Simulation summary

HfZrTi2O8 [P-4m2] by DFT-PBE (remark: doubtful: it includes the strain energy of another functional's geometry) -> formation energy -3.09 eV atom⁻¹
Y2Ni3PCl [R3m], +1% [0001] uniaxial strain by DFT-PBE -> mean density of states in a window of roughly ±0.2 eV centred on E_F 0.504 states/eV per atom, energy relative to the unstrained structure 0.120 meV/atom, tension-positive uniaxial stress 0.348 GPa
MoRuN2 [P3m1], under 15 GPa by DFT-PBEsol -> computed energy gap 0.00 eV
HfZrPt6B [P4mm] by DFT-PBE -> formation energy -0.87 eV atom⁻¹
FeCoPdCu [Pmmm] by DFT (LDA) -> net spin moment 1.20 μB/atom
fluorite-type CoSi2 by DFT (r2SCAN) (remark: without LO-TO splitting) -> highest-frequency Γ mode without LO–TO splitting 351 cm-1
ScPb2TaO6 [Amm2] by vdW-DF (remark: doubtful) -> m_h* (harmonic average over directions) 1.652 m_0
KTlH2O2 [Amm2], under 6 GPa by HSE06@PBE -> computed E_g^dir 2.912 eV
Co2SO4F2 [C2/c] by DFT (r2SCAN) -> highest spin moment of any atom 2.740 μ_B
Co2ZrSi2 [I4/mmm] by DFT-PBE -> ρλ along the c-axis 8.476 10⁻¹⁶ Ω m²
Mo3Mn2FeB [Fd-3m] by DFT-PBE -> mean atomic volume 12.5 Å³ per atom
NbMnCo3Cu3 [P-4m2] by DFT-PBE -> highest spin moment of any atom 3.438 μ_B
B2 ScRu [Pm-3m] by DFT (r2SCAN) (remark: without LO-TO splitting) -> highest-frequency Γ mode without LO–TO splitting 213 cm-1
tetragonal K2SnCl6, +1.5% [001] uniaxial strain by DFT (r2SCAN) (remark: doubtful) -> m_h* (harmonic average over directions) 2.160 m_0
PbSnCdSe3 [I4mm] by PET-MAD-S 1.6 (machine-learned potential) -> mean atomic volume 27.0 Å³ per atom
FePtNi6 [P4/mmm], -1% biaxial strain in the (110) plane by DFT-PBEsol -> ε_⊥ (normal to the (110) plane) 0.770 %
Pb3S2Se [P-3m1] by DFT-PBE -> mean atomic volume 28.5 Å³ per atom
PdCoOS [R3m], ε_biax = +2% in the (11-20) plane by DFT-PBE (remark: doubtful) -> mean density of states in a window of roughly ±0.2 eV centred on E_F 0.428 states/eV per atom
Ti4NbN5 [C2/m] by GFN1-xTB (tight binding) -> mean atomic volume 8.6 Å³ per atom
MnNiSe2 [R3m] by DFT (LDA) -> mean density of states in a window of roughly ±0.2 eV centred on E_F 0.603 states/eV per atom, ⟨v_F⟩ 3.015 10⁵ m/s, spin polarisation in the vicinity of the Fermi level 28.03 %, highest spin moment of any atom 2.874 μ_B
InAlSb2 [I-42d], +2% biaxial strain in the (001) plane by DFT-PBEsol -> energy relative to the unstrained structure 5.205 meV/atom, average in-plane normal stress (+ tensile, − compressive) 1.287 GPa
NaSbTe2 [P3m1] by GW (G₀W₀@PBE) -> computed E_g^dir 0.610 eV [lab value: NaSbTe2 (alloy, Fm-3m): band gap 0.47 eV]
TbNiSn [Pnma] by DFT-PBE -> unit cell dimension a 7.182 Å, b lattice parameter 4.476 Å, lattice constant c 7.674 Å [lab value: a = 7.149, b = 4.459, c = 7.664 Å (single crystal, single-crystal XRD, on the paper's own axes)]
BaGa2Al2 [Imm2] by MACE-MPA-0 (machine-learned potential) -> compression modulus 50 GPa